* rocksalt magnesium selenide in Fm-3m, (111)-plane biaxial strain: -1.2%: GGA-PBEsol ε$_{∞}$ (isotropic average) 6.622, orientationally averaged refractive index in the long-wavelength limit 2.573, birefringence (n$_{e}$ − n$_{o}$) 0.005; vs measured: unstrained MgSe (rock salt, Fm-3m): electronic permittivity = 5.9, refractive index = 2.44 (at 589 nm)
* CdZnS$_{2}$ in R3m: GGA-PBEsol (remark: doubtful) ε$_{∞}$ (isotropic average) 6.302, orientationally averaged refractive index in the long-wavelength limit 2.510
* zirconium titanate in I-4m2: GGA-PBE ε$_{∞}$ (isotropic average) 5.591, orientationally averaged refractive index in the long-wavelength limit 2.365, birefringence (n$_{e}$ − n$_{o}$) -0.154; vs measured: ZrTiO4 (Pbcn): refractive index = 2.2 (film, at 500 nm)
* MgCd$_{2}$Se$_{3}$ in Imm2: GGA-PBEsol (remark: doubtful) ε$_{∞}$ (isotropic average) 6.487, orientationally averaged refractive index in the long-wavelength limit 2.547
* Cd$_{3}$ZnS$_{4}$ in P-43m, (001)-plane biaxial strain: +1%: revPBE+U ε$_{∞}$ (isotropic average) 5.840
* CdZnTe2 in P-4m2: GGA-PBE (remark: doubtful) ε$_{∞}$ (isotropic average) 9.613, orientationally averaged refractive index in the long-wavelength limit 3.100
* BSb in F-43m: LDA ε$_{∞}$ (isotropic average) 10.95, orientationally averaged refractive index in the long-wavelength limit 3.309, birefringence (n$_{e}$ − n$_{o}$) 0.000
* SrPbO2 in Pma2: GGA-PBEsol (remark: doubtful) ε$_{∞}$ (isotropic average) 6.698, orientationally averaged refractive index in the long-wavelength limit 2.588
* InScN$_{2}$ in P3m1: GGA-PBEsol (remark: doubtful) ε$_{∞}$ (isotropic average) 7.288
* lead(II) hydride in Pnma: GGA-PBEsol (remark: doubtful) ε$_{∞}$ (isotropic average) 10.51
* Al2PAs in P-4m2, -1% uniaxial strain along [110]: GGA-PBEsol (remark: doubtful) ε$_{∞}$ (isotropic average) 8.909
* rocksalt lead(II) telluride in Fm-3m, uniaxial [001] strain of +2.4%, laterally clamped: LDA (remark: doubtful) ε$_{∞}$ (isotropic average) 31.98, orientationally averaged refractive index in the long-wavelength limit 5.655; vs measured: unstrained PbTe (Fm-3m): electronic permittivity = 33 (300 K), refractive index = 5.5 (infrared)
* zinc germanium dinitride in R-3m: GGA-PBEsol (remark: doubtful) ε$_{∞}$ (isotropic average) 8.639, orientationally averaged refractive index in the long-wavelength limit 2.939; vs measured: ZnGeN2 (alloy, P63mc): refractive index = 2.35 (film, at 632.8 nm, rutile prism coupling)
* TiO2 in Fd-3m, -2.25% biaxial strain in the (110) plane: GGA-PBEsol ε$_{∞}$ (isotropic average) 3.225, orientationally averaged refractive index in the long-wavelength limit 1.796; vs measured: unstrained TiO2 (phase not stated): refractive index = 2.584 (single crystal); unstrained TiO2 (rutile, P42/mnm): electronic permittivity = 7.37 (weighted mean over directions)
* Ca2Ge in Fm-3m, +4.5% biaxial strain in the (001) plane, other dimensions held: GGA-PBE (remark: doubtful) ε$_{∞}$ (isotropic average) 12.65
* InBN$_{2}$ in P3m1: GGA-PBEsol (remark: doubtful) ε$_{∞}$ (isotropic average) 8.168
* Mg$_{3}$PSb in P3m1, at a pressure of 6 GPa: GGA-PBEsol (remark: doubtful) ε$_{∞}$ (isotropic average) 11.80, orientationally averaged refractive index in the long-wavelength limit 3.435
* K$_{5}$CuSb$_{2}$ in R-3m, (0001)-plane biaxial strain: -1.2%: GGA-PBEsol (remark: doubtful) ε$_{∞}$ (isotropic average) 6.682, orientationally averaged refractive index in the long-wavelength limit 2.585
* magnesium germanium nitride in R-3m, (0001)-plane biaxial strain: -2%: GGA-PBE ε$_{∞}$ (isotropic average) 5.882, orientationally averaged refractive index in the long-wavelength limit 2.425, birefringence (n$_{e}$ − n$_{o}$) -0.150
* Au2WS4 in P-42m, +1.5% uniaxial strain along [110]: PBE+D3(BJ) (remark: doubtful) ε$_{∞}$ (isotropic average) 7.209, orientationally averaged refractive index in the long-wavelength limit 2.685
* Sn$_{3}$SiO$_{8}$ in Cmmm: GGA-PBEsol (remark: doubtful) ε$_{∞}$ (isotropic average) 4.403, orientationally averaged refractive index in the long-wavelength limit 2.098
* Cs$_{2}$AgYCl$_{6}$ in Fm-3m: GGA-PBEsol ε$_{∞}$ (isotropic average) 3.317, orientationally averaged refractive index in the long-wavelength limit 1.821, birefringence (n$_{e}$ − n$_{o}$) 0.000
* CdZnSSe in Pmm2, uniaxial strain ∥ [001]: -1.6%: GGA-PBE (remark: doubtful) ε$_{∞}$ (isotropic average) 6.923, orientationally averaged refractive index in the long-wavelength limit 2.631
* hieratite (potassium silicofluoride), (001)-plane biaxial strain: +3%: GGA-PBEsol ε$_{∞}$ (isotropic average) 1.832, orientationally averaged refractive index in the long-wavelength limit 1.353, birefringence (n$_{e}$ − n$_{o}$) -0.003; vs measured: unstrained K2SiF6 (hieratite, Fm-3m): refractive index = 1.34 (at 589 nm)
* calcite-type ScBO3 in R-3c, +3.6% shear strain between [0001] and [1-100]: GGA-PBEsol ε$_{∞}$ (isotropic average) 3.956, orientationally averaged refractive index in the long-wavelength limit 1.989; vs measured: unstrained ScBO3 (R-3c): refractive index = 1.78 (at 589 nm, least principal value, handbook value in mineralogists' notation)
* dibarium stannate in I4/mmm: GGA-PBE ε$_{∞}$ (isotropic average) 4.356, orientationally averaged refractive index in the long-wavelength limit 2.087, birefringence (n$_{e}$ − n$_{o}$) 0.024
* tungsten dinitride in Fd-3m, uniaxial [001] strain of +4.5%, laterally clamped: GGA-PBE (remark: doubtful) ε$_{∞}$ (isotropic average) 13.75, orientationally averaged refractive index in the long-wavelength limit 3.708
* tetragonal PbTiO3 in P4mm, +4.5% uniaxial strain along [110]: GGA-PBEsol ε$_{∞}$ (isotropic average) 7.601, orientationally averaged refractive index in the long-wavelength limit 2.757; vs measured: unstrained PbTiO3 (P4mm): electronic permittivity = 7 (300 K), refractive index = 2.6977 (at 589 nm)
* CdMgTe$_{2}$ in P3m1: GGA-PBEsol (remark: doubtful) ε$_{∞}$ (isotropic average) 6.927, orientationally averaged refractive index in the long-wavelength limit 2.632
* zincblende magnesia: GGA-PBEsol (remark: doubtful) ε$_{∞}$ (isotropic average) 3.058, orientationally averaged refractive index in the long-wavelength limit 1.749; vs measured: MgO (Fm-3m): refractive index = 1.7 (at 2200 nm, 298 K); MgO (rocksalt, Fm-3m): electronic permittivity = 2.95 (single crystal, 295 K, infrared reflectance)
* B$_{4}$P$_{2}$AsSb in Pmm2: GGA-PBEsol (remark: doubtful) ε$_{∞}$ (isotropic average) 10.40, orientationally averaged refractive index in the long-wavelength limit 3.226
* stannic oxide in P4$_{2}$/nmc: GGA-PBE ε$_{∞}$ (isotropic average) 5.229, orientationally averaged refractive index in the long-wavelength limit 2.287; vs measured: SnO2 (P42/mnm): refractive index = 2.1; SnO2 (rutile, P42/mnm): electronic permittivity = 4